a calculation of effective masses (r2SCAN on HSE06's structure, without spin-orbit coupling) run on cubic Zn3CdTe4 [#215] finished: electron density-of-states effective mass = 0.11 m₀, hole DOS mass = 1.73 m₀, direction-averaged hole mass = 0.57 m₀, smallest splitting between the lowest and next conduction bands near the conduction band minimum = 0.99 eV, effective electron mass mn* in the direction of lowest mass = 0.12 m₀, largest principal value of the conduction-band effective mass tensor = 0.12 m₀
r2SCAN run on Bi2FeO6 [P21/m] finished: atomic volume = 13.9 Å³/atom
r2SCAN run on monoclinic IrBa6O2 [#12] (remark: the magnetic order is undecided) finished: largest local moment = 0.03 μ_B, μ0M = 0.02 T, absolute value of the spin polarization at EF = 21 %
optB86b-vdW run on AgSe [C2/m] finished: density ρ = 6.59 g cm⁻³, energy above the convex hull of competing phases = 83 meV per atom, DOS at EF = 0.22 per eV per atom
r2SCAN+D4 run on 1T-HfSe2 [P-3m1] finished: K0 = 31 GPa
HSE06 run on tetragonal Al3CaLiN4 [#88] finished: atomic volume = 11.0 Å³/atom [experiment: volume = 11.13 Å³/atom (293 K, diffraction)]
r2SCAN run on rhombohedral La2SeF4 [#166] finished: computed Eg^dir = 3.39 eV
r2SCAN run on orthorhombic Cd3PI3 [#36] finished: density ρ = 4.83 g cm⁻³, energy above the convex hull of competing phases = -1 meV per atom, cohesive energy Ec = 2.02 eV atom⁻¹
r2SCAN+U+rVV10 run on orthorhombic ScTe2 [#62], temperature: 300 finished: phonon thermal conductivity κph in the direction where it is highest, from the Boltzmann equation with r2SCAN+U at 300 K = 3.40 W m⁻¹ K⁻¹, directionally averaged isotopically pure lattice thermal conductivity κ_lat at 300 K from the Boltzmann transport equation with r²SCAN+U = 2.17 W m⁻¹ K⁻¹, four-phonon contribution to the total scattering rate of heat-carrying phonons at 300 K (BTE, r2SCAN+U) = 8.5 %, MFP above which phonons contribute half of κL at 300 K from the Boltzmann transport equation with r²SCAN+U = 34.4 nm, lattice thermal conductivity along the a axis at 300 K from the Boltzmann transport equation with r2SCAN+U = 1.39 W m⁻¹ K⁻¹, b-axis lattice thermal conductivity κl at T = 300 K from Boltzmann transport theory at the r²SCAN+U level = 3.40 W m⁻¹ K⁻¹
r2SCAN, with a whole hole run on Ni5(SeO3)4Br2 [P-1] finished: full-core-hole (FCH) O 1s photoabsorption cross section at the lowest-energy peak = 1.749 Mb, O K-edge first-peak energy with a full core hole = 532.44 eV, first inflection point of the O K-edge with a full core hole = 531.9 eV, O K-edge XAS energy at maximum intensity, E_max (FCH) = 532.4 eV
HSE06+D3 run on orthorhombic BeHCl [#36] finished: computed Eg^dir = 7.08 eV, density ρ = 1.81 g cm⁻³, energy above the convex hull of competing phases = 2 meV per atom
r2SCANh run on monoclinic In2Ce2Ba4O11 [#6] finished: computed Eg^dir = 3.41 eV, computed fundamental gap including spin–orbit effects = 3.28 eV, density ρ = 6.37 g cm⁻³, energy above the convex hull of competing phases = 17 meV per atom
r2SCAN run on trigonal Sc2O2Se [#164] finished: density ρ = 4.66 g cm⁻³, energy above the convex hull of competing phases = 11 meV per atom, cohesive energy Ec = 6.47 eV atom⁻¹
Meep, on r2SCAN run on orthorhombic Al4Zn2Sr [#65] finished: 248 nm extinction ratio as a wire-grid polarizer = 17.8 dB, wire-grid transmission for the passed polarisation at 248 nm = 57 %
HSE06 run on trigonal TiKIO6 [#149] (remark: without LO-TO splitting) finished: highest phonon wavenumber at q = 0 (without LO–TO splitting) = 729 cm-1
r2SCAN run on orthorhombic AuSrBaSi3(1 1 0) surface [#69] finished: E_vac − EF = 2.98 eV
r2SCAN run on cubic LaCa3Te4 [#221] finished: atomic volume = 32.9 Å³/atom
anisotropic Eliashberg theory in r2SCAN run on tetragonal NbMgSc [#129], spin-orbit: if heavy finished: r2SCAN superconducting critical temperature from the anisotropic Eliashberg equations with any spin–orbit coupling (SOC) correction applied = 2.8 K
r2SCAN run on VW2Mo2 [C2/m], (201) surface finished: E_vac − EF = 3.79 eV
r2SCAN run on monoclinic Al3AgY2 [#8] finished: modulus of rigidity = 53 GPa, E-modulus = 129 GPa
r2SCAN run on trigonal La2O2Se [#164] finished: K0 = 97 GPa
r2SCAN run on trigonal Ga4In2O9(0001) surface [#165] finished: surface energy per unit area = 1.17 J/m²
r2SCAN run on orthorhombic Hf3SiN [#63] finished: heat of formation = -1.25 eV atom⁻¹
a symmetry test for piezoelectricity run on rhombohedral RhFeCa3O6 [#167] finished: maximum thickness-mode coupling k_t² for longitudinal bulk acoustic waves = 0.0 %, maximum longitudinal piezoelectric strain coefficient = 0.0 pC/N, absolute c-axis piezoelectric strain coefficient d33 = 0.0 pC/N, largest e33 over all crystal orientations = 0.00 C/m², largest transverse piezoelectric stress coefficient e31,f of a film clamped in plane = 0.00 C/m², piezoelectric voltage coefficient g33 along the direction of its maximum = 0.0 mV m/N